Calculations on monoclinic InGa₃As₃Sb (space group Cm) with HSE06 yield a computed lowest direct bandgap of 0.739 eV.

Calculations on cubic HfZrPb₂O₆ (space group Fm3̄m) with WC yield a computed lowest direct bandgap of 2.345 eV.

With HSE06@PBE, we obtain for monoclinic Mo₃WS₅Se₃ (space group Pm) a computed lowest direct bandgap of 1.723 eV.

Calculations on Al2PSb (space group P3m1) (-1% uniaxial strain along [11-20]) with HSE06@PBE yield a computed lowest direct bandgap of 0.849 eV.

With PBEsol, we obtain for trigonal Cd₄S₃Se (space group P3m1) a computed lowest direct bandgap of 0.658 eV.

With HSE06@PBE, we obtain for rhombohedral AlBi₃O₆ (space group R3) a computed lowest direct bandgap of 3.598 eV.

Calculations on rhombohedral Ge₃Si₃N₈ (space group R3̄m) with rSCAN yield a computed lowest direct bandgap of 2.250 eV.

Calculations on tetragonal CuNaSe (space group P4/nmm) (-2.4% [110] uniaxial strain) with HSE06 yield a computed lowest direct bandgap of 1.278 eV.

Calculations on rhombohedral Nb₂LiKO₆ (space group R32) (pressurized to 16 GPa) with HSE06@PBE yield a computed lowest direct bandgap of 4.099 eV.

With HSE03, we obtain for ScPb2TaO6 (space group Amm2) (+2% biaxial strain in the (001) plane, other dimensions held) a computed lowest direct bandgap of 3.836 eV.

Calculations on monoclinic AlGa₂YN₄ (space group Pm) with PBE yield a computed lowest direct bandgap of 1.890 eV.

Calculations on hexagonal MoW₃S₈ (space group P6̄m2) with r2SCAN+rVV10 yield a computed lowest direct bandgap of 1.549 eV. Measurements on Mo0.25W0.75S2 (alloy, P63/mmc) find a band gap of 2.27 eV (1 layer, 300 K, scanning tunnelling spectroscopy).

Calculations on CsCl-type RbBr (space group Pm3̄m) (+0.75% [110] uniaxial strain) with r2SCANh yield a computed lowest direct bandgap of 5.754 eV. Experiment gives unstrained RbBr (rocksalt, Fm-3m) a band gap of 7.4 eV.

With PBE0@PBE, we obtain for trigonal Zn₃CdS₄ (space group P3m1) a computed lowest direct bandgap of 3.180 eV. When Cd0.25Zn0.75S (alloy, P63mc) is measured, the band gap is 3.2 eV (film, optical absorption).

Calculations on monoclinic AlGa₂N₃ (space group C2/m) with PBE yield a computed lowest direct bandgap of 0.739 eV. In the lab, AlGa2N3 (alloy, P63mc) shows a band gap of 4.09 eV (film, photoluminescence peak).

Calculations on monoclinic HfSi₂N₄ (space group Pm) (-3% [010] uniaxial strain) with TPSS yield a computed lowest direct bandgap of 2.410 eV.